Simulation summary

[GGA-PBEsol] cubic Ni3MnS4 [P-43m, No. 215]: density of states N(E) averaged over approximately E_F ± 0.2 eV = 0.520 states/eV per atom, polycrystalline shear modulus in the Voigt-Reuss-Hill approximation = 33.12 GPa, Hill-averaged Young's modulus = 86.78 GPa, elastic stiffness constant C11 = 149.9 GPa, elastic stiffness constant C12 = 39.37 GPa, elastic stiffness constant C44 = 23.20 GPa
[SevenNet-0 (machine-learned potential)] BaZn2Sn3 [P6/mmm]: bulk modulus B = 39 GPa
[GGA-PBEsol] monoclinic TiNbCN [P2/m, No. 10]: bulk modulus B = 305 GPa
[r²SCAN] trigonal AlYScN3 [P-3m1, No. 164]: minimum optical phonon frequency ω_min at the Γ point (imaginary modes negative) = 84.57 cm⁻¹, average lattice thermal conductivity at 300 K = 5.904 W m⁻¹ K⁻¹, κ_lat ⊥ c at 300 K = 6.029 W m⁻¹ K⁻¹, lattice contribution to the c-axis thermal conductivity at 300 K = 5.654 W m⁻¹ K⁻¹, lattice thermal conductivity (κ_xx + κ_yy + κ_zz)/3 at 300 K with one isotope per element = 5.905 W m⁻¹ K⁻¹
[PET-MAD-S 1.6+D3(BJ) (machine-learned potential)] RuO4 [I-42m], at 1.5 GPa: minimum optical phonon frequency ω_min at the Γ point (imaginary modes negative) = 106.8 cm⁻¹
[PET-OMat-S (machine-learned potential)] beta-gallium mononitride, +2.25% axial strain in the [111] direction: mean atomic volume = 12 Å³ per atom [experiment: unstrained GaN (P63mc): volume 11.52 Å³/atom (diffraction)]
[M06-HF] rhombohedral RhCsTe2 [R-3m, No. 166]: calculated band gap E_g = 5.4 eV
[GGA-PBEsol] monoclinic Au2ScYO6 [P2/m, No. 10]: Debye temperature from elastic constants = 332.2 K